- tetragonal Fe$_4$Co$_2$SiGe (No. 115), +6.75% shear, axes [001] and [100]: optPBE-vdW density of states within about 0.2 eV of the Fermi level 0.423 states/eV per atom, spin polarisation near the Fermi level 44.07 %, largest spin moment on one atom 2.641 μB
- WO2 (R3m): TM (remark: doubtful: it includes the strain energy of another functional's geometry) formation energy -1.9 eV/atom; vs measured: WO2 (P21/c): formation enthalpy = -570 kJ/mol, or -1.97 eV/atom (298 K)
- tetragonal MnFeCoPt (No. 119), fixed MnFeCoNi cell: TM density of states within about 0.2 eV of the Fermi level 0.958 states/eV per atom, mean Fermi velocity 3.235 10⁵ m/s, spin polarisation near the Fermi level 29.78 %, largest spin moment on one atom 1.947 μB
- orthorhombic Ru$_2$Ni$_3$ (No. 71): PET-OMat-S (machine-learned potential) formation energy 0.1 eV/atom
- tetragonal GdBi$_2$O$_4$Cl (No. 123), under biaxial strain of -1% in the (001) plane: PBEsol net magnetic moment 0.9 μB/atom
- tetragonal Cu$_2$BiInSe$_4$ (No. 121): MACE-MPA-0 (machine-learned potential) volume 27 Å³/atom
- triclinic C$_8$H$_8$N$_{18}$O$_8$ (No. 2), biaxially strained by +2% in the (001) plane, cell otherwise fixed: PBE0 computed band gap 3.8 eV
- tetragonal GeS$_2$ (germanium disulphide) (No. 137), under 3 GPa: r²SCAN computed band gap 1.7 eV; vs measured: GeS2 (phase not stated) at ambient pressure: band gap = 3.4 eV
- monoclinic La$_2$FeAlO$_6$ (No. 12): r2SCAN0 computed band gap 5.0 eV
- NbTaW4CN5 (Pm): r²SCAN volume 10 Å³/atom
- trigonal PbV$_2$O$_6$ (lead(II) metavanadate) (No. 162), fixed CaV$_2$O$_6$ cell: r²SCAN density of states within about 0.2 eV of the Fermi level 0.140 states/eV per atom
- tetragonal MgZnO$_2$ (No. 122), biaxially strained by +1.5% in the (001) plane, cell otherwise fixed: PBEsol (remark: without LO-TO splitting) highest zone-center phonon frequency 516 cm-1
- monoclinic LiBiO$_2$ (No. 11): rev-vdW-DF2 (remark: doubtful) hole mass (harmonic mean over directions) 1.472 m_e
- FeHg2Al3Ga3 (P-62m): MS-B86bl density of states within about 0.2 eV of the Fermi level 0.521 states/eV per atom, spin polarisation near the Fermi level -29.67 %, largest spin moment on one atom 1.110 μB
- trigonal Lu$_6$O$_6$SeS$_2$ (No. 162): MACE-MPA-0 (machine-learned potential) (remark: without LO-TO splitting) highest zone-center phonon frequency 475 cm-1
- orthorhombic YNiAlGa (No. 36): MS-B86bl computed band gap 0.0 eV
- cubic Mn$_2$CoSn (No. 216), under 15 GPa: OFR2 (remark: doubtful) volume 12 Å³/atom
- monoclinic KBe$_2$F$_5$ (No. 5), -0.5% uniaxial strain parallel to [001]: HSE06 longest distance from F to its first shell of neighbours 1.574 Å, mean transverse strain 0.043 %
- hexagonal HfZrCu$_2$Ga$_2$ (No. 187): r2SCAN+SOC density of states within about 0.4 eV of the Fermi level 0.622 states/eV per atom
- tetragonal Pb (elemental lead) (No. 139): optB88-vdW volume 32 Å³/atom; vs measured: Pb (Fm-3m): volume = 30.32 Å³/atom (diffraction)
- tetragonal VHfTaO$_6$ (No. 102): HSE06 net magnetic moment 0.2 μB/atom
- monoclinic BiSbSe$_3$ (No. 9): revTPSS volume 27 Å³/atom
- orthorhombic Ta$_3$Nb$_2$C$_5$ (No. 71), under biaxial strain of +1.5% in the (010) plane: PBEsol density of states within about 0.2 eV of the Fermi level 0.344 states/eV per atom, energy relative to the unstrained cell 12.69 meV/atom, mean in-plane stress, positive in tension 11.77 GPa
- monoclinic Ca$_2$Sn$_4$Se$_3$S$_3$ (No. 10): HSE06 volume 26 Å³/atom